Simulation summary

Formula & Symmetry & System & Method & Remark & Calculated band-gap energy [eV] & expt. \\
\hline
rhombohedral Bi2Te3 & R-3m & - & r²SCAN-L & - & 0.94 & band gap 0.13 eV (298 K) \\
half-Heusler LiCdP & F-43m & on the r2SCAN structure & hybrid DFT (HSE06) & - & 1.40 & band gap 1.3 eV (half-Heusler) \\
galena (lead sulfide) & - & - & PBE0 & - & 1.37 & band gap 0.41 eV (powder, diffuse reflectance) \\
NaBaP3O9 & P212121 & on the r2SCAN structure & an optimally tuned hybrid with spin-orbit coupling & - & 9.71 & - \\
VPbO$_3$Cl & Pnma & geometry: r2SCAN-rVV10 & hybrid DFT (HSE06) & - & 3.17 & band gap 2.25 eV (powder, diffuse reflectance) \\
Pr$_2$Te$_4$O$_{11}$ & C2/c & using the r²SCAN-relaxed structure & G₀W₀@HSE06 & 4f levels left out & 5.74 & - \\
1T-titanium diselenide & P-3m1 & - & revPBE & it relaxed far from the starting structure & 0.00 & band gap 0.08 eV (1T, normal (undistorted) phase, single crystal, ARPES) \\
black orthorhombic cesium lead iodide & - & - & r²SCAN-L & - & 2.10 & - \\
tin(IV) fluoride & I4/mmm & - & r²SCANh & - & 5.38 & - \\
Li2EuGeS4 & I-42m & on the r2SCAN structure & LC-ωPBE & - & 7.16 & band gap 2.54 eV \\
rubidium chlorate & R3m & - & DFT (LDA) & - & 4.85 & - \\
Tl2Te3 & Cc & on the r2SCAN+rVV10 structure & DD-r²SCANH & without spin–orbit coupling, which may invert its bands & 0.70 & Tl2Te3 (C2/c): band gap 0.7 eV (single crystal, conductivity and Hall effect) \\
Mo$_4$Y$_2$O$_{15}$ & P2$_1$/c & using the r²SCAN-relaxed structure & PBE0 & - & 5.57 & band gap 3.5 eV (monoclinic, powder, UV-vis diffuse reflectance) \\
PbAg$_7$P$_3$S$_{12}$ & P2$_1$/c & using the r²SCAN-relaxed structure & G₀W₀@r²SCAN & - & 2.81 & PbAg7P3S12 (monoclinic): band gap 2.09 eV \\
zincblende gallium antimonide & F-43m & geometry: r2SCAN-rVV10 & hybrid DFT (HSE06) & - & 0.85 & band gap 0.72 eV (cubic, 300 K) \\
Tb$_2$Ba$_3$P$_4$S$_{16}$ & Pbcn & using the r²SCAN-relaxed structure & DD-r²SCANH & 4f levels left out & 4.07 & - \\
tetragonal thallium indium diselenide & I4/mcm & geometry: r2SCAN-rVV10 & PBEsol-1/2 & - & 1.96 & band gap 1.2 eV (indirect) \\
rocksalt lanthanum antimonide & Fm-3m & geometry: r2SCAN-rVV10 & hybrid DFT (HSE06) & - & 0.00 & band gap 0 eV (NaCl type, a metal, no gap) \\
Nb$_2$K$_4$S$_{11}$ & Pca2$_1$ & - & B3LYP & - & 2.74 & - \\
pyrite-type NiS2 & Pa-3 & on the r2SCAN structure & G₀W₀@HSE06 & - & 2.30 & band gap 0.27 eV \\
CsCl-type thallium bromide & Pm-3m & geometry: r2SCAN-rVV10 & an optimally tuned hybrid with spin-orbit coupling & - & 2.30 & band gap 2.68 eV \\
Mn$_2$BaP$_2$ & I4/mmm & - & HSE06+D3 & - & 0.95 & - \\
ferroelectric LiNbO3 & R3c & - & hybrid DFT (HSE06) & - & 5.12 & optical gap 3.85 eV (optical absorption) \\
Cs2HgCl4 & Pnma & - & hybrid DFT (HSE06) & - & 4.43 & - \\